{"compound": "tetragonal ordered K₀.₆Na₀.₄F", "space_group": "I4/mmm, #139", "method": "r2SCAN", "net magnetic moment μ [Bohr magnetons per atom]": 0.00}
{"compound": "InBr3", "space_group": "C2/m", "system": "gap: G0W0, wavelength: 230, thickness: 500", "method": "r2SCAN+rVV10 with independent particles and G0W0's gap, where absorption reaches 1 per μm", "remark": "by direct transitions alone, 0.13 eV above the indirect gap", "E(α = 1 μm⁻¹) [eV]": 4.74}
{"compound": "triclinic tantalum ruthenium rhodium boride Ta₃Ru₄Rh₂B₆", "space_group": "P1, #1", "method": "r2SCAN", "transport spin polarization (negative if minority spins dominate) [%]": 0.0, "minimum plasma frequency over all directions [eV]": 1.32, "maximum plasma frequency over all directions [eV]": 1.83, "resistivity × mean free path (ρλ) [10⁻¹⁶ Ω m²]": 31.3, "resistivity–mean free path product along the most favorable axis [10⁻¹⁶ Ω m²]": 25.4, "(ρλ)_max (worst axis) [10⁻¹⁶ Ω m²]": 42.7}
{"compound": "Na(H2S)(SeH)", "space_group": "C2/m", "method": "HSE06", "calculated smallest direct band-gap energy E_g,dir [eV]": 4.07}
{"compound": "rhombohedral scandium titanium hydride ScTiH₃", "space_group": "R3m, #160", "method": "r2SCAN", "calculated band gap [eV]": 0.00}
{"compound": "rock-salt LaBi", "method": "PBEsol", "λ × mean-squared phonon energy [meV²]": 12, "logarithmic average phonon frequency ω_log [meV]": 10.5}
{"compound": "rhombohedral AgSbPoI₂", "space_group": "R3m, #160", "method": "HSE06+D3", "calculated smallest direct band-gap energy E_g,dir [eV]": 0.96, "crystallographic density D_x [g/cm³]": 7.07}
{"compound": "Pb5Zn8S8", "space_group": "P3m1", "method": "r2SCAN", "crystallographic density D_x [g/cm³]": 6.25, "decomposition energy ΔE_d (compound minus competing phases) [meV/atom]": 53, "E_coh per atom [eV per atom]": 3.05, "DOS at E_F [per eV per atom]": 0.16}
{"compound": "orthorhombic SrZn₄Al intermetallic", "space_group": "Cmmm, #65", "system": "compare: mixture", "method": "PBE", "DFT-PBE atomic volume [A^3/atom]": 19.24, "ΔE_f (PBE) [eV per atom]": -0.227}
{"compound": "tetragonal Li₂MgGeS₄", "space_group": "P-42m, #111", "system": "gap: own, wavelength: 589, thickness: 500", "method": "r2SCAN with independent particles and r2SCAN's gap, at long wavelengths", "long-wavelength refractive index (IPA)": 1.89, "Δn(ω→0) in the IPA": 0.049}
{"compound": "triclinic Ac₂AsO₄(N₃)", "space_group": "P-1, #2", "method": "r2SCAN+rVV10", "remark": "without LO-TO splitting", "highest Γ-point phonon frequency [cm-1]": 2173}
{"compound": "orthorhombic strontium thallium arsenide SrTlAs", "space_group": "Pnma, #62", "method": "r2SCAN+rVV10", "atomic volume [A^3/atom]": 29.4}
{"compound": "tetragonal BaHg₂In₆ intermetallic", "space_group": "P4/mmm, #123", "method": "PBEsol", "formation energy [eV per atom]": -0.21}
{"compound": "tetragonal BaMg₃In intermetallic", "space_group": "I4mm, #107", "method": "r2SCAN, from the optical spectrum", "Drude plasma frequency [eV]": 4.03}
{"compound": "LiPt2Al4", "space_group": "R-3m", "method": "r2SCAN", "formation energy [eV per atom]": -0.94}
{"compound": "hexagonal lithium strontium antimonide LiSrSb", "space_group": "P-62m, #189", "method": "r2SCAN", "smallest principal value of the conduction-band effective mass tensor [m_e]": 0.132, "electron effective mass in the heaviest direction [m_e]": 1.064, "electron density-of-states effective mass [m_e]": 0.509, "energy separation to the next conduction band at the CBM [eV]": 1.19, "lowest hole effective mass in any crystal direction [m_e]": 0.154, "largest principal effective mass of holes [m_e]": 0.688}
{"compound": "cubic strontium platinum silicide SrPtSi", "space_group": "P2₁3, #198", "method": "r2SCAN", "net magnetic moment μ [Bohr magnetons per atom]": 0.00}
{"compound": "trigonal rubidium zinc chloride RbZn₂Cl₅", "space_group": "P31m, #157", "method": "r2SCAN, for one domain at 0 K", "unsigned longitudinal piezoelectric modulus d in the c direction [pC/N]": 23.0}
{"compound": "monoclinic calcium iron silver arsenide CaFeAgAs₂", "space_group": "P2₁/c, #14", "method": "HSE06", "formation energy [eV per atom]": -0.58}
{"compound": "hexagonal sodium barium phosphide NaBaP", "space_group": "P-62m, #189", "method": "perturbation theory for the dielectric response (r2SCAN)", "clamped-ion dielectric constant ε_∞ for polaron modeling": 7.31}
{"compound": "monoclinic ordered CsSn₀.₅Ge₀.₅Br₃", "space_group": "Cm, #8", "method": "r2SCAN", "high-frequency dielectric constant": 5.94}
{"compound": "CsInSiS4", "space_group": "I222", "method": "r2SCAN", "crystallographic density D_x [g/cm³]": 2.94, "decomposition energy ΔE_d (compound minus competing phases) [meV/atom]": 21, "E_coh per atom [eV per atom]": 3.84}
{"compound": "monoclinic MgB₂O₄", "space_group": "C2/c, #15", "method": "r2SCAN", "atomic volume [A^3/atom]": 7.8}
{"compound": "hexagonal palladium silver hydride Pd₂AgH₂", "space_group": "P6₃/mmc, #194", "method": "r2SCAN", "net magnetic moment μ [Bohr magnetons per atom]": 0.00}
{"compound": "tetragonal Nb₃Au₂ intermetallic", "space_group": "I4/mmm, #139", "method": "r2SCAN", "atomic volume [A^3/atom]": 17.7, "measured": "volume = 17.34 Å³/atom (diffraction)"}
{"compound": "tetragonal calcium platinum phosphide CaPtP", "space_group": "I4₁md, #109", "system": "wavelength: 800, thickness: 10", "method": "PBEsol", "b* (yellowness/blueness)": 4, "metric chroma (C*)": 4, "solar absorptance of a flat surface [%]": 49, "visible light transmission (VLT) at 10 nm film thickness [%]": 35, "hyperbolic bandwidth [eV]": 0.00, "absolute reflectance anisotropy between polarizations at 800 nm [points]": 1}
{"compound": "α-ZrNI", "space_group": "Pmmn, #59", "method": "r2SCAN+D4", "net magnetic moment μ [Bohr magnetons per atom]": 0.00}
{"compound": "hexagonal calcium gallium nitride CaGa₂N₂", "space_group": "P6₃/mmc, #194", "method": "DD-r2SCANH with spin-orbit coupling", "offset of the lowest direct gap above the band gap computed with DD-r²SCANH [eV]": 0.00}
{"compound": "orthorhombic silver niobium oxide AgNbO₃", "space_group": "Pmc2₁, #26", "method": "r2SCAN", "crystallographic density D_x [g/cm³]": 6.70, "E_coh per atom [eV per atom]": 5.64, "measured": "AgNbO3 (phase not stated): density = 6.8 g/cm³ (theoretical (X-ray) density)"}
{"compound": "zinc-blende BeSe", "space_group": "F-43m", "method": "r2SCAN+rVV10", "crystallographic density D_x [g/cm³]": 4.26, "decomposition energy ΔE_d (compound minus competing phases) [meV/atom]": -942, "E_coh per atom [eV per atom]": 4.23, "measured": "density = 4.315 g/cm³ (sphalerite), cohesive energy = 725 kJ/mol (heats of formation)"}
{"compound": "orthorhombic lithium silver molybdenum oxide LiAgMoO₄", "space_group": "Imma, #74", "method": "r2SCAN", "net magnetic moment μ [Bohr magnetons per atom]": 0.00}
{"compound": "monoclinic Sn(NH₃)₂Br₂", "space_group": "C2, #5", "method": "r2SCAN+rVV10", "net magnetic moment μ [Bohr magnetons per atom]": 0.00}